Computed values

HSE06+D3(BJ) predicts that VF2Cl2 [No. 13] (under 6 GPa) has a maximum local spin moment of 1.023 μ_B.
PBEsol+SOC gives PuCl3 [No. 176] a maximum local spin moment of 4.644 μ_B and a largest single-atom μ_orb (magnitude) of 3.408 μ_B.
LDA gives CrK2H5 [No. 123] (remark: not the ground state) a maximum local spin moment of 2.676 μ_B.
PBEsol+SOC gives CuCo3Ti4 [No. 47] (remark: doubtful: the result may owe much to the strain of another method's geometry) a maximum local spin moment of 0.657 μ_B.
In experiments on ScSbMn2O6 (R3), the ordered moment is 4.62 μB (for Mn, 4 K, neutron powder diffraction). HSE06 gives Ni3TeO6-type ScSbMn2O6 (remark: not the ground state) a maximum local spin moment of 4.387 μ_B.
HISS predicts that VZn3 [Fm-3m] (remark: doubtful: differences from other cells or methods may come from unequal k-meshes, smearings or other settings) has a maximum local spin moment of 2.499 μ_B.
vdW-DF-cx gives CrZnF6 [No. 148] a maximum local spin moment of 1.827 μ_B.
r2SCAN+rVV10 gives MgV2Te4 [C2/m] a maximum local spin moment of 2.191 μ_B.
PBEsol gives ilmenite-type MnNaCl3 (biaxially strained by +3% in the (11-20) plane, cell otherwise fixed) a maximum local spin moment of 4.467 μ_B, a total energy per atom referenced to zero strain of 7.762 meV/atom and an average in-plane stress (σxx + σyy)/2 (tensile > 0) of 1.690 GPa.
sX-LDA gives MnPb2O2Cl2 [No. 139] a maximum local spin moment of 4.663 μ_B.
HSE06 predicts that RuRbF6 [No. 166] has a maximum local spin moment of 1.897 μ_B.
HLE17 predicts that VNbSc2O7 [No. 8] has a maximum local spin moment of 1.847 μ_B.
PBEsol gives AlFeLa2O6 [No. 87] ((001) biaxial strain, ε = +1.5%) (remark: not the ground state; doubtful: two programs disagree under PBEsol) a maximum local spin moment of 3.858 μ_B and a total energy per atom referenced to zero strain of 4.653 meV/atom.
r2SCAN+D3(BJ) gives LiRuF6 [P312] a maximum local spin moment of 1.830 μ_B.
HSE06 gives Na3VH6 [R-3] (on the lattice of Na3CrH6) a maximum local spin moment of 1.382 μ_B.
HISS gives MnAgO2 [No. 12] (remark: not the ground state) a maximum local spin moment of 3.525 μ_B.
M06-SX gives MnRb2I4 [No. 139] ((001) biaxial strain, ε = -2.25%) a maximum local spin moment of 4.560 μ_B.
HSE06 predicts that NbCrSr2O6 [No. 12] (+3% strain along the [010] axis, no transverse cell relaxation) (remark: not the ground state) has a maximum local spin moment of 2.567 μ_B, a total energy per atom referenced to zero strain of 10.42 meV/atom and a σ (uniaxial, tension positive) of 8.927 GPa.
Measurements on unstrained Ni2SiO4 (Pnma) find an ordered moment of 2.08 μB (for Ni, 2 K, neutron powder diffraction). optB88-vdW predicts that gamma-Ni2SiO4 ((110) biaxial strain, ε = +0.8%) has a maximum local spin moment of 1.561 μ_B.
In experiments on RuLa2LiO6 (P21/c), the ordered moment is 2.2 μB (powder, for Ru, neutron diffraction). PBEsol gives double perovskite RuLa2LiO6 (remark: not the ground state) a maximum local spin moment of 1.863 μ_B.
HSE06+D3 predicts that CdI2-type VI2 [No. 164] has a maximum local spin moment of 2.700 μ_B.
In the lab, unstrained Ba2LaRuO6 (P-1) shows an ordered moment of 1.96 μB (powder, for Ru, neutron diffraction). r2SCAN+rVV10 gives Ba2LaRuO6 [R-3] (-1.5% biaxial strain in the (0001) plane) (remark: not the ground state) a maximum local spin moment of 2.084 μ_B.
LDA predicts that MnAgCuSiTe4 [No. 82] (in the CuAgHgSiTe4 lattice) has a maximum local spin moment of 4.072 μ_B.
HSE06 gives ZnCdMnO3 [No. 164] (remark: not the ground state) a maximum local spin moment of 4.457 μ_B.